Crystal & Space group & Case & observed & Theory & Remark & Result \\
\hline
γ′-Co$_{4}$N & - & in the Mn$_{4}$N lattice & Co4N (Pm-3m): ordered moment = 1.48 μB (film, for Co, 300 K, XMCD) & WC & - & density of states within about 0.2 eV of the Fermi level 1.339 states/eV per atom; spin polarisation near the Fermi level -78.05 %; largest spin moment on one atom 1.882 μB \\
TaVS$_{5}$ & Pm, monoclinic & - & - & GGA-PBE & - & density of states within about 0.2 eV of the Fermi level 0.613 states/eV per atom; spin polarisation near the Fermi level 32.41 %; largest spin moment on one atom 0.408 μB \\
cubic perovskite BaMoO3 & Pm-3m & - & - & PBE+SOC & - & density of states within about 0.2 eV of the Fermi level 0.399 states/eV per atom \\
FeNiB$_{2}$ & Pmn2$_{1}$, orthorhombic & (001)-plane biaxial strain: +2% & - & DFT-LDA & doubtful & density of states within about 0.2 eV of the Fermi level 0.306 states/eV per atom \\
Ba3N & P63/mcm & -1% uniaxial strain along [0001] & - & PBE+D3 & - & density of states within about 0.2 eV of the Fermi level 0.706 states/eV per atom; energy relative to the unstrained cell 0.649 meV/atom; uniaxial stress, positive in tension -0.517 GPa \\
B2 FeAl & - & under uniaxial strain of +2% in the [001] direction, other dimensions fixed & unstrained FeAl (Pm-3m): ordered moment = 0 μB (for Fe) & DFT-LDA & - & density of states within about 0.2 eV of the Fermi level 1.116 states/eV per atom; mean Fermi velocity 3.109 10⁵ m/s; spin polarisation near the Fermi level -67.76 %; largest spin moment on one atom 0.706 μB \\
PdTe$_{2}$ & P$\bar{3}$m1, trigonal & - & - & rSCAN & - & density of states within about 0.2 eV of the Fermi level 0.461 states/eV per atom \\
TiMoAlC & P-3m1 & +3% biaxial strain in the (0001) plane & - & GGA-PBE & - & density of states within about 0.2 eV of the Fermi level 0.293 states/eV per atom \\
CoCuAl5 & Cm & - & - & GGA-PBE & - & density of states within about 0.2 eV of the Fermi level 0.440 states/eV per atom \\
Co & Fm$\bar{3}$m, cubic & - & Co (cubic close-packed (fcc), nanocrystalline, Fm-3m): ordered moment = 1.8 μB (film, 21.6 nm, for Co, 300 K, SQUID magnetometry) & GGA-PBE & - & density of states within about 0.2 eV of the Fermi level 1.089 states/eV per atom; mean Fermi velocity 3.890 10⁵ m/s; largest spin moment on one atom 1.657 μB \\
In2Al2AsSb3 & Imm2 & at 0.5 GPa & - & GGA-PBEsol & - & density of states within about 0.2 eV of the Fermi level 0.497 states/eV per atom \\
HfWN$_{2}$ & P4/mmm, tetragonal & - & - & GGA-PBE & - & density of states within about 0.2 eV of the Fermi level 0.544 states/eV per atom; mean Fermi velocity 6.135 10⁵ m/s \\